First-principles data

Calculations on cubic Mg4PbSiO8 [F-43m, no. 216] with PBEsol (remark: without LO-TO splitting) yield a highest zone-center phonon of 741 cm-1. With PW91, we obtain for rhombohedral PbCdS2 [R3m, no. 160] a theoretical smallest direct gap of 1.820 eV. With PBEsol, we obtain for rhombohedral NaAsS2 [R-3m, no. 166] (under an applied pressure of 4.5 GPa) a volume of 18.4 Å³/atom. Experimentally, NaAsS2 (P21/c) at ambient pressure has a volume of 23.13 Å³/atom (diffraction). With rev-vdW-DF2, we obtain for hexagonal TaMoTe4 [P-6m2, no. 187] (+1.2% equibiaxial strain in (0001)) a theoretical band gap of 0.00 eV. With PBEsol, we obtain for fluorite-type CoSi2 [Fm-3m, no. 225] (under an applied pressure of 12 GPa) (remark: without LO-TO splitting) a highest zone-center phonon of 381 cm-1. Calculations on Cu2ZnSnS4 [I-4] (-0.8% biaxial strain in the (001) plane) with r2SCAN yield a theoretical smallest direct gap of 0.547 eV. With PET-OMat-S (machine-learned potential), we obtain for PdPt2Te3 [Cmc21] (+1% biaxial strain in the (001) plane) a volume of 22.5 Å³/atom. Calculations on trigonal SnSi3Ge4 [P3m1, no. 156] (under +1.5% shear between [0001] and [1-100]) with GFN1-xTB (tight binding) yield a density of states within about 0.2 eV of the Fermi level of 0.089 states/eV per atom, an energy relative to the unstrained cell of 0.445 meV/atom and a shear stress of 0.391 GPa. Calculations on Ge4SSe2Te [C2/m] with PET-OMAD-S (machine-learned potential) yield a volume of 21.9 Å³/atom. With PBEsol, we obtain for Li2TiO3 [Immm] (+3.38% shear strain between [001] and [100]) (remark: without LO-TO splitting) a highest zone-center phonon of 621 cm-1. With HSE06@PBE, we obtain for monoclinic CdHgZn2Te4 [Cm, no. 8] (under uniaxial strain of +2% in the [010] direction) a theoretical band gap of 1.00 eV. With AM05, we obtain for orthorhombic Be2SnSiN4 [Ama2, no. 40] a hole mass (harmonic mean over directions) of 0.659 m_e and an energy relative to the I-4 order of 74.83 meV/atom.